crystal & symmetry & functional & volume [Å³ per atom] & experimental value \\
\hline
RhMgRbCl$_6$ & No. 149 & SevenNet-0 (machine-learned potential) & 28.8 & - \\
BaMgPH & P3m1 & r2SCAN & 21.3 & - \\
ScSbSe2S & Pm & BEEF-vdW & 27.4 & - \\
Mg4ZnCd5Se8Te2 & Cm & SevenNet-l3i5+D3(BJ) (machine-learned potential) & 28.3 & - \\
MnFe7 & Cmmm & MEAM (force field) & 11.8 & - \\
InPt$_8$ & No. 139 & HISS & 15.4 & - \\
BiYO$_3$ & No. 161 & HSE06 & 16.1 & - \\
Sn2ZrTiS4Se4 & P-1 & rev-vdW-DF2 & 23.5 & - \\
ordered Mg$_{0.5}$Hg$_{0.5}$Se & No. 31 & PET-OMAD-S (machine-learned potential) & 27.4 & - \\
Ga$_5$RhIrBa & No. 12 & r2SCAN & 20.2 & - \\
AgYS$_2$ & No. 113 & r2SCAN+SOC & 21.9 & - \\
Ni$_8$Ti$_3$Sc & No. 160 & r2SCAN & 12.5 & - \\
PtCoW$_2$ & No. 139 & r2SCAN+rVV10 & 14.0 & - \\
SnZn$_4$Sc$_3$Si & No. 174 & PBEsol & 17.2 & - \\
MgCu2Se2 & R-3m & MACE-MPA-0 (machine-learned potential) & 18.4 & - \\
ordered W$_{0.1}$Mo$_{0.9}$ & No. 123 & EAM (force field) & 15.7 & - \\
Al$_6$Pd$_4$Nb$_3$Hf$_3$ & No. 38 & r2SCAN & 17.5 & - \\
ZrGe$_5$N$_8$ & No. 82 & HSE06 & 11.9 & - \\
CoFeMnScC & No. 47 & PBEsol & 11.0 & - \\
gray antimony (Sb) & - & LDA & 29.8 & volume = 30.21 Å³/atom (299 K, diffraction) \\
Ni$_4$CaSb$_2$ & No. 140 & r2SCAN+rVV10 & 16.0 & - \\
RuNi$_3$W & No. 8 & r2SCAN & 12.2 & - \\
BaAgBiS3 & P21/m & r2SCAN+D3(BJ)-ATM & 26.0 & - \\
Ta2VMn3 & P63/mmc & SevenNet-0 (machine-learned potential) & 13.8 & - \\